First-principles data

At the r2SCAN+D3(BJ) level, trigonal InGa7Se6S2 [P3m1] (uniaxially strained by +2% along [11-20]) (remark: without LO-TO splitting) shows a highest Γ-point phonon frequency of 324 cm-1. According to PET-MAD-S 1.6 (machine-learned potential), trigonal Hg8S5Te3 [P3m1] (remark: without LO-TO splitting) has a highest Γ-point phonon frequency of 272 cm-1. According to DFT-r2SCAN, rhombohedral Sn3PbSi [R3m] (cell parameters taken from Sn3GeSi) (remark: without LO-TO splitting) has a highest Γ-point phonon frequency of 364 cm-1. According to DFT-PBEsol, TiSiO4 [I-4] (+2% biaxial strain in the (001) plane) (remark: without LO-TO splitting) has a highest Γ-point phonon frequency of 1055 cm-1. According to MACE-MPA-0 (machine-learned potential), orthorhombic LaYGaAl [Amm2] (remark: without LO-TO splitting) has a highest Γ-point phonon frequency of 225 cm-1. At the PET-OMAD-S (machine-learned potential) level, hexagonal Zr3Pb [P6_3/mmc] (cell parameters taken from Zr3Ga) (remark: without LO-TO splitting) shows a highest Γ-point phonon frequency of 220 cm-1. According to DFT-PBEsol, tetragonal BaTiN2 [I-42d] (at 20 GPa) (remark: without LO-TO splitting) has a highest Γ-point phonon frequency of 914 cm-1. At the DFT-r2SCAN level, tetragonal La4Ni3O8 [I4/mmm] (remark: without LO-TO splitting) shows a highest Γ-point phonon frequency of 504 cm-1. At the MACE-MPA-0 (machine-learned potential) level, Ca2Au2PAs [P3m1] (at 4 GPa) (remark: doubtful; without LO-TO splitting) shows a highest Γ-point phonon frequency of 229 cm-1. According to DFT-r2SCAN, Be3Zn3S2Se4 [Cm] (remark: without LO-TO splitting) has a highest Γ-point phonon frequency of 562 cm-1. At the PET-OMat-S (machine-learned potential) level, monoclinic ScInY2N4 [C2/m] (remark: without LO-TO splitting) shows a highest Γ-point phonon frequency of 561 cm-1. At the DFT-r2SCAN level, orthorhombic Cd2HgS2Te [Imm2] ((010) in-plane biaxial strain of -1.5%) (remark: without LO-TO splitting) shows a highest Γ-point phonon frequency of 278 cm-1. At the DFT-PBEsol level, trigonal GaAl3N4 [P3m1] (at 5 GPa) (remark: without LO-TO splitting) shows a highest Γ-point phonon frequency of 827 cm-1. According to LDA+SOC, cubic IrRhCdPb [F-43m] (remark: without LO-TO splitting) has a highest Γ-point phonon frequency of 167 cm-1. According to DFT-PBEsol, orthorhombic MgHg3O4 [Cmmm] (remark: without LO-TO splitting) has a highest Γ-point phonon frequency of 408 cm-1. According to DFT-HSE06, monoclinic ScInW2N6 [Pm] (remark: without LO-TO splitting) has a highest Γ-point phonon frequency of 1004 cm-1. According to PET-MAD-S 1.6 (machine-learned potential), cubic perovskite BaMoO3 [Pm-3m] ((001) in-plane biaxial strain of +3.6%) (remark: without LO-TO splitting) has a highest Γ-point phonon frequency of 556 cm-1. At the MACE-MPA-0 (machine-learned potential) level, monoclinic ScNbO4 [C2/m] (under biaxial strain of +2.4% in the (001) plane, other dimensions fixed) (remark: without LO-TO splitting) shows a highest Γ-point phonon frequency of 822 cm-1. At the DFT-PBEsol level, monoclinic CsCdInBr2Cl4 [C2] (remark: without LO-TO splitting) shows a highest Γ-point phonon frequency of 255 cm-1. At the optPBE-vdW level, tetragonal Hf2TaIr [P4/mmm] (remark: without LO-TO splitting) shows a highest Γ-point phonon frequency of 165 cm-1. At the PET-OMAD-S (machine-learned potential) level, orthorhombic TiRhPtAu [Pmmm] (cell parameters taken from ZrRhPtAu) (remark: without LO-TO splitting) shows a highest Γ-point phonon frequency of 169 cm-1. At the MEAM (force field) level, monoclinic MnFe2Ni3 [P2/m] (remark: without LO-TO splitting) shows a highest Γ-point phonon frequency of 274 cm-1. At the DFT-PBEsol level, trigonal MgHg2Zn5Te8 [P3m1] (remark: without LO-TO splitting) shows a highest Γ-point phonon frequency of 281 cm-1. According to DFT-PBEsol, orthorhombic V2WMoSi4 [Pmm2] (remark: without LO-TO splitting) has a highest Γ-point phonon frequency of 442 cm-1. According to DFT-PBEsol, InTaO4 [Cmmm] (+3% shear strain between [010] and [100]) (remark: without LO-TO splitting) has a highest Γ-point phonon frequency of 791 cm-1. Experimentally, unstrained InTaO4 (P2/c) has a highest zone-centre phonon of 829 cm⁻¹ (powder, Raman scattering). At the DFT-PBEsol level, trigonal Li2BaO2 [P-3m1] (remark: without LO-TO splitting) shows a highest Γ-point phonon frequency of 557 cm-1. According to DFT-PBEsol, orthorhombic In3Al2P4Sb [Imm2] (remark: without LO-TO splitting) has a highest Γ-point phonon frequency of 401 cm-1. According to PET-OMat-S (machine-learned potential), orthorhombic LaAuSe2 [Pnnm] (remark: without LO-TO splitting) has a highest Γ-point phonon frequency of 221 cm-1. According to DFT-PBEsol, orthorhombic MgZn3Se3Te [Pmm2] (remark: without LO-TO splitting) has a highest Γ-point phonon frequency of 314 cm-1. At the DFT-r2SCAN level, monoclinic TlRbBi2S4 [C2] (remark: without LO-TO splitting) shows a highest Γ-point phonon frequency of 290 cm-1. At the MACE-MPA-0 (machine-learned potential) level, rhombohedral K2H6SiO6 [R-3] (remark: without LO-TO splitting) shows a highest Γ-point phonon frequency of 3507 cm-1. According to DFT-PBEsol, orthorhombic Bi2SiO5 [Cmc2_1] (remark: without LO-TO splitting) has a highest Γ-point phonon frequency of 1004 cm-1.